{"formula": "GeSiO4", "sg": "Pmn21", "case": "(100) surface, 7.0 Å film", "xc": "HSE06@PBE", "electron affinity [eV]": 5.42}
{"formula": "monoclinic Ga2O3", "case": "(100)-oriented surface, 17.9 Å thick layer", "xc": "HSE06@PBE", "electron affinity [eV]": 4.38, "experiment": "electron affinity 4 eV (single crystal, (100) face, photoemission spectroscopy)"}